{"compound": "Ag2ZnSiO4", "space_group": "Pc", "experiment": "volume 12.98 Å³/atom (diffraction)", "method": "r²SCAN", "cell volume per atom [A^3/atom]": 13}
{"compound": "CrFeV2", "space_group": "Fm-3m, No. 225", "system": "at the lattice parameters of V2MoFe", "method": "r2SCAN+SOC", "remark": "doubtful: the run may have ended in a false, metastable or unconverged electronic or spin state", "magnetic moment per atom [μ_B/atom]": 0.0}